First-principles data

Within PBE+D3(BJ), palladium disulfide [No. 61] ((001) in-plane biaxial strain of +1%) is found to have a lattice parameter a of 5.565 Å, a unit cell dimension b of 5.632 Å, a unit-cell parameter c of 6.918 Å, a crystal density of 5.224 g/cc, a ⟨dNN⟩ of 2.165 Å and a shortest Pd–neighbor distance in the first coordination shell of 2.354 Å. Measurements on PdS2 (Pbca) find a = 5.46, b = 5.541, c = 7.531 Å (powder, on the paper's own axes). Measurements on unstrained PdS2 (orthorhombic, Pbca) find a density of 4.71 g/cm³.
Within DFT-PBEsol, Al4TeSeP2 [No. 42] is found to have a density of states within about 0.2 eV of the Fermi energy of 0.310 states/eV per atom.
Within DFT-PBEsol, In2NSb [No. 123] is found to have a crystal density of 7.171 g/cc, a ⟨dNN⟩ of 2.741 Å, a lattice parameter a of 3.929 Å, a unit-cell parameter c of 5.482 Å and an avg. NN distance at the N site (6 neighbors) of 2.766 Å.
Ge3Si [P-6m2] (-1.5% uniaxial strain along [0001]) was studied in DFT-PBEsol, where its lowest zone-center optical phonon frequency (negative if imaginary) equals 47.99 1/cm.
rock-salt CaS [Fm-3m] (+2% uniaxial strain along [001]) was studied in B3LYP (remark: doubtful: it includes the strain energy of another functional's geometry), where its elastic strain energy equals 1.088 meV per atom.
TiRuTe [F-43m] was studied in DFT-PBEsol, where its volume per atom equals 18.5 A^3/atom.
Within MACE-MPA-0 (machine-learned potential), MnNbP2 [No. 164] is found to have a bulk modulus K of 148 GPa.
Within PET-OMAD-S+D3(BJ) (machine-learned potential), In3PAs2 [C2] (C2 order with 56% unlike pairs) is found to have a volume per atom of 26.4 A^3/atom.